At the r2SCAN+rVV10 level, BaSnF₆ (R-3) shows a formation enthalpy of -3.42 eV/atom.
At the r2SCAN+U level, hausmannite (Mn₃O₄) shows a formation enthalpy of -2.06 eV/atom. In experiments on it, the formation enthalpy is -1387 kJ/mol (hausmannite, 298 K).
According to DFT (r2SCAN), FeCo₄Al₃ (P4/mmm) has a formation enthalpy of -0.45 eV/atom.
At the DFT (r2SCAN) level, NaHfSe₂ (R-3m) shows a formation enthalpy of -1.45 eV/atom.
At the DFT (r2SCAN) level, Nb₃Se₄ (P6₃/m) shows a formation enthalpy of -1.03 eV/atom.
At the DFT-PBEsol level, Cr₅Si (Cmmm) shows a formation enthalpy of -0.20 eV/atom.
At the DFT (r2SCAN) level, Ti₈ON₇ (Fm-3m) shows a formation enthalpy of -2.05 eV/atom.
At the DFT (r2SCAN) level, Hf₂Ni₂Si₃ (Cmcm) shows a formation enthalpy of -0.76 eV/atom.
At the DFT (r2SCAN) level, BaPt₂P₃ (P2₁/c) shows a formation enthalpy of -1.04 eV/atom.
According to DFT (r2SCAN), tetragonal Mn₂Sb (P4/nmm) has a formation enthalpy of -0.17 eV/atom. Experiment gives it a formation enthalpy of -27.6 kJ/mol, or -0.09535 eV/atom (powder, 298 K, high-temperature direct synthesis calorimetry).
According to DFT (r2SCAN), Ca₅Y₃S₈ (R-3m) has a formation enthalpy of -2.37 eV/atom.
According to DFT (r2SCAN), SrB2O4 (Pbcn) has a formation enthalpy of -2.92 eV/atom.
According to DFT (r2SCAN), Mg₅TeS₄ (I4/mmm) has a formation enthalpy of -1.46 eV/atom.
At the DFT (r2SCAN) level, CoSbAs (P21/c) shows a formation enthalpy of -0.21 eV/atom.
According to DFT (r2SCAN), HfNb2B4 (Immm) has a formation enthalpy of -0.93 eV/atom.
According to DFT (r2SCAN), Li₂Sc(HPO₄)(PO₄) (P2₁) has a formation enthalpy of -2.66 eV/atom.